Calculated properties

Compound; Space group; System; Functional; Calculated band gap [eV]; measured
MoSSe; P3m1; +0.5% (0001) biaxial strain; HSE06@PBE; 0.80; MoSSe (P3m1): optical gap = 1.78 eV (film, 1 layer, 0 K, photoluminescence of the neutral exciton)